{"compound": "a-Al₂O₃ (7.2 OH/nm²)", "system": "reaction O-H* + MoCl5 → O-MoCl4* + HCl at a full inhibitor layer of trichloro(propyl)silane (bound by Si(nPr)Cl3 + H* → SiC3H7Cl2* + HCl; 2.7 per nm²), less one molecule per cell,, surface cell area 1.11 nm²", "method": "r²SCAN+rVV10", "remark": "one patch of a glass that a learned potential made; the slab has a lower form", "TS bond length of the reacting H–Cl pair [Å]": 1.49, "TS bond length of the reacting Mo–O pair [Å]": 1.92, "TS bond length of the reacting O–H pair [Å]": 1.27, "TS bond length of the reacting Mo–Cl pair [Å]": 2.72}
{"compound": "gas-phase ion-pair formation e⁻ + Zn(OH)(Me-amd) → Zn(Me-amd)⁺ + OH⁻ + e⁻", "system": "Me-amd: N,N'-dimethylacetamidinato", "method": "ωB97M-V//ωB97X-D3(BJ)", "remark": "not checked against measurements", "thermodynamic threshold (T = 0 K) [eV]": 9.09}
{"compound": "Pca2_1 HfO₂ (101) slab in vacuum (8 cation layers)", "system": "P ∥ c, 1 HF(ads) per face, 36 Å² cell", "method": "LDA on r²SCAN+rVV10 geometries", "remark": "not checked against measurements; sensitive to the arrangement of H", "vacuum level step across the film (positive-polarization side minus negative-polarization side) [eV]": -2.35}
{"compound": "methylated amorphous SiO2 (a model of SiOCH), with 2.8 Si-CH3 and 1.4 OH per nm²", "system": "bis(ethylcyclopentadienyl)ruthenium adsorbed on a full inhibitor layer of butanoic acid (bound by nPrCOOH + OH* → C4H7O2* + H2O; 0.7 per nm²), 1.45 nm² cell", "method": "transition-state theory on rev-vdW-DF2//r²SCAN+rVV10", "remark": "not checked against measurements; one patch of a glass that a learned potential made; the slab may have a lower form; with estimated vibrations", "log10 of the molecular desorption rate constant in s⁻¹ at 150 °C": 12.2}
{"compound": "electron-attachment-induced cleavage of vapor-phase ClCN into neutral CN and the atomic chlorine anion", "system": "parent molecule: cyanogen chloride", "method": "r²SCAN-D4//ωB97X-D3(BJ)", "remark": "not checked against measurements", "thermodynamic threshold (T = 0 K) [eV]": 0.87}
{"compound": "nitrogen substituting for oxygen in amorphous indium gallium oxide with In:Ga = 1:5", "system": "in place of an O atom that had three Ga nearest neighbors at 1.80, 1.85 and 1.95 Å", "method": "DD-PBE0", "remark": "a learned potential made the glass; not checked against measurements, and a related check on crystals missed; one site in one model", "(+1/−1) level's depth below the conduction band minimum [eV]": 1.91, "(+1/−1) level relative to the valence band maximum [eV]": 2.47}
{"compound": "4H-SiC", "space_group": "P6₃mc, No. 186", "system": "F_C-V_C pair, 4H polytype, charge +1, Cs symmetry, atom: the defect's F, with 1 Si as neighbours", "method": "PBEsol at r²SCAN's lattice", "highest single-atom vibrational wavenumber with all other atoms frozen [1/cm]": 558}
{"compound": "gaseous HfCp(OH)2⁻", "system": "singlet, anion of: (cyclopentadienyl)dihydroxohafnium", "method": "ωB97X-D3(BJ)", "zero-point vibrational energy [eV]": 2.907}
{"compound": "iodine abstraction by the Si-terminated CoSi₂(111) surface (SiI₂N(C(CH₃)(NCH(CH₃)₂))(CH(CH₃)₂)* → SiIN(C(CH₃)(NCH(CH₃)₂))(CH(CH₃)₂)* + I*)", "method": "r²SCAN+rVV10//rev-vdW-DF2", "remark": "the same calculation in rev-vdW-DF2 missed its lab check", "transition-state energy relative to the adsorbed reactant [eV]": 0.09}
{"compound": "AlN (wurtzite), Sc content 25% of cation sites", "system": "(0001) epitaxial film, biaxial strain of +3%, alloy modelled by one Al₃₆Sc₁₂N₄₈ SQS, spatially uniform P reversal passing through hexagonal BN-like layers", "method": "r2SCAN meta-GGA", "remark": "not checked against measurements", "ferroelectric switching energy barrier [meV per formula unit]": 111.4, "energy of the polarization-reversed state with respect to the starting state, for a fixed dopant arrangement [meV per formula unit]": 3.3}
{"compound": "gaseous RhMe2", "system": "name: dimethylrhodium", "method": "ωB97M-V//ωB97X-D3(BJ)", "ground-state 2S + 1 value": 2}
{"compound": "reaction HfH₂F(g) + e⁻ → HfHF⁺(g) + H⁻(g) + e⁻", "method": "CCSD(T)//ωB97X-D3(BJ)", "remark": "not checked against measurements; a structure keeps a stray imaginary mode", "thermodynamic threshold (T = 0 K) [eV]": 9.65}
{"compound": "O-precovered Ru(0001) (θ = 0.25 ML, hcp hollows, 2×2 structure)", "system": "MoO2Cl2 adsorbed, surface cell area 1.01 nm²", "method": "rev-vdW-DF2//r²SCAN+rVV10", "remark": "not checked against measurements", "molecular ΔE_ads (negative for binding) [eV]": -1.97}
{"compound": "the gas-phase dissociative ionization e⁻ + MgHEt → MgEt⁺ + H + 2 e⁻", "method": "ωB97M-V//ωB97X-D3(BJ)", "remark": "not checked against measurements", "thermodynamic threshold (T = 0 K) [eV]": 9.38}
{"compound": "gaseous OH", "system": "name: hydroxyl radical", "method": "binary-encounter-Bethe (BEB) theory on Hartree-Fock orbitals with an ωB97M-V threshold", "remark": "not checked against measurements", "electron-impact TICS at 200 eV [Å²]": 1.61, "electron-impact TICS at 500 eV [Å²]": 1.03, "electron-impact TICS at 1000 eV [Å²]": 0.643}
{"compound": "C14 Laves phase KAu2", "space_group": "P63/mmc", "method": "r2SCAN meta-GGA", "unit cell dimension a [Å]": 5.658, "length of lattice vector c [Å]": 9.858, "experiment": "a = 5.623, c = 9.791 Å (diffraction)"}
{"compound": "amorphous Si3N4 with 4.3 NH2 and 4.3 NH per nm²", "system": "surface N atom (bonded to H and 2 Si, and to Al of the adsorbate; 1.0 Å below the adsorbate-free surface's top heavy atom) beside intact adsorbed AlEt3, coverage 0.86 per nm²", "method": "HSE06 ΔSCF on r²SCAN+rVV10 geometries", "remark": "its lab check passed, but had no case like this; one small patch, and a learned potential made the glass; the surface is metastable, as it has a lower form", "BE(N 1s) relative to E_vac of the surface prior to adsorption (single-line experimental calibration) [eV]": 402.05, "ΔBE(N 1s) vs. the substrate peak [eV]": 0.97}
{"compound": "amorphous InGaZnO₄", "system": "Ga atom (bonded to 5 O; 3.85 Å from the defect) at an O vacancy holding two H (charge +2; as one H on metal and a hydroxyl; the missing O was bonded to 2 In, 1 Ga and 1 Zn; nearest metals Ga at 2.0 Å, In at 2.2 Å, Zn at 2.5 Å, In at 2.5 Å and Zn at 3.2 Å)", "method": "r2SCAN meta-GGA", "remark": "not checked against measurements; a learned potential made the glass; without the cell's charged background, about 0.2 eV higher per unit of positive charge; with the core hole its sign may differ", "initial-state ΔBE(Ga 1s) vs. the Ga mean in the defect-free film [eV]": 0.05, "initial-state Ga 1s core-level shift (CLS) from the same atom's binding energy in the pristine structure [eV]": 0.02}
{"compound": "GaMe3 adsorbed on bare anatase TiO2(101)", "system": "adsorbed as the whole molecule, 0.86 per square nanometre", "method": "r²SCAN+rVV10", "E_def(surface) [eV]": 0.19, "E(adsorbate in adsorbed geometry) − E(relaxed free adsorbate) [eV]": 0.23, "interaction term of the adsorption energy, with adsorbate and surface in their deformed geometries [eV]": -1.55, "E_ads,nl (nonlocal dispersion part of the adsorption energy) [eV]": -0.41}
{"compound": "W(110) with adsorbed WO₃", "method": "r²SCAN+rVV10//rev-vdW-DF2", "remark": "the same calculation in rev-vdW-DF2 missed its lab check on binding energies", "adsorption free energy in the harmonic approximation at 200 °C and 10 Pa [eV]": -5.32, "adsorption free energy in the harmonic approximation at 300 °C and 10 Pa [eV]": -5.05, "adsorption free energy in the harmonic approximation at 400 °C and 10 Pa [eV]": -4.78}
{"compound": "Si–Si bond rupture by HF in an aqueous medium for silicon modeled as SiH₃-SiH₃", "system": "with 3 extra explicit water molecules and 1 M etchant, via a direct route with no adduct, other than the lowest route identified", "method": "PBE0-D3(BJ)/SMD//B3LYP-D4", "remark": "this method missed its lab check", "Gibbs energy of activation at 25 °C taken as the largest increase from the reactants or any preceding minimum [kJ mol⁻¹]": 113.4}
{"compound": "clean Cu(111)", "system": "reacted PCl3 (split into P (on Cu) and 3 × Cl (on Cu)), areal coverage of 1.14 per square nanometer", "method": "r²SCAN on r²SCAN+rVV10 geometries", "remark": "other products may be lower", "WF after adsorption [eV]": 5.37}
{"compound": "N₂H₄* + Cl* → NH₂NH* + HCl* on Mo(110)", "method": "r²SCAN+rVV10//rev-vdW-DF2", "remark": "the same calculation in rev-vdW-DF2 missed its lab check; only an estimate, as no saddle converged", "transition-state energy relative to the separately adsorbed reactants [eV]": 2.22}
{"compound": "zinc-doped Hf₀.₅Zr₀.₅O₂ in the polar Pca2_1 phase, Zn on 9.38% of cation sites with compensating V_O on 4.69% of O sites", "system": "no applied stress, one SQS realization with cell contents Zr₁₅Hf₁₄Zn₃O₆₁", "method": "r²SCAN+rVV10", "remark": "not checked against measurements", "polycrystalline bulk modulus in the Hill approximation [GPa]": 191, "VRH shear modulus [GPa]": 85}
{"compound": "gaseous Mo(NH3)", "system": "name: amminemolybdenum", "method": "CCSD(T)//ωB97X-D3(BJ)", "remark": "not checked against measurements; the ion is at best metastable", "VDE (anion) [eV]": 0.45}
{"compound": "water interstitial (H2O or 2 OH) in amorphous In-Ga-Zn oxide of atomic ratio In:Ga:Zn = 2:3:1", "system": "at a site beside a void where it rests at charge 0 as two hydroxyls, with O bonded to Ga at 1.92 Å, In at 2.26 Å, and O bonded to Ga at 1.85 Å, In at 2.28 Å", "method": "r2SCAN meta-GGA", "remark": "a learned potential made the glass; not checked against measurements, and a related check on crystals missed; one site in one model", "dissociation energy ΔE_diss (intact molecule → two hydroxyls) [eV]": -1.05}
{"compound": "amorphous indium gallium zinc oxide with an atomic ratio of In:Ga:Zn = 3:1:2", "system": "O atom (neighbours Zn at 1.90 Å (which has 4 O), In at 2.15 Å (5 O), In at 2.17 Å (6 O), In at 2.35 Å (6 O)), no defects, quench #3", "method": "HSE06 ΔSCF on r²SCAN geometries", "remark": "not checked against measurements; a learned potential made the glass", "XPS chemical shift ΔEb of the O 1s level relative to its mean in the defect-free film [eV]": 0.53}
{"compound": "single Bi adatom on freestanding single-layer h-BN with an B-centred tetravacancy (central B and its three neighbours removed)", "system": "relaxed adsorbed position, 68 atoms per periodic cell of the sheet", "method": "HSE06+rVV10 on r²SCAN+rVV10 geometries", "HOMO energy relative to the vacuum level on the atom's side [eV]": -4.92, "absolute LUMO level on the vacuum scale, atom side [eV]": -3.16}
{"compound": "rutile GeO₂", "system": "N_O center, atoms exchanged with reservoirs of the pure elements", "method": "r²SCAN with HSE06 band edges", "remark": "not checked against measurements", "energy of defect formation with the Fermi level at the gap centre [eV]": 4.36, "preferred defect charge q with the electron chemical potential at mid-gap [e]": 0.00}
{"compound": "one aluminum atom incorporated on the iridium sublattice of IrSi at 0.6 Å below the silicon-terminated (011) face", "system": "shortest axis b, longest axis c, aluminum relaxes out of the lattice site", "method": "rev-vdW-DF2", "remark": "this method missed its lab check on pure metals; reference state: a whole plane shifted sideways, so it may depend on the slab's size", "solute segregation energy (zero at the corresponding site 3.5 Å deep, negative where this site is more stable) [eV]": 0.02}
{"compound": "Pca2_1 ZrO₂ (011) slab in vacuum (8 cation layers)", "system": "polar axis along c, 4 H₂O adsorbed on each surface and 1 H⁺ transferred from the positive to the negative surface per 38 Å² cell", "method": "r²SCAN on r²SCAN+rVV10 geometries", "remark": "not checked against measurements; some molecules are loosely bound and turn easily; sensitive to the arrangement of H", "vacuum level step across the film (positive-polarization side minus negative-polarization side) [eV]": 0.94}
{"compound": "gas-phase dissociative ionization e⁻ + HfBr(NMe2)2 → HfBr(NMe2) + NMe2⁺ + 2 e⁻", "method": "PBE0-D3(BJ)//ωB97X-D3(BJ)", "remark": "not checked against measurements; the spin-orbit correction may lower a closed shell slightly too much; a ground state's spin is unsure; the ion is taken intact, though it has a lower isomer", "thermodynamic threshold (T = 0 K) [eV]": 12.61}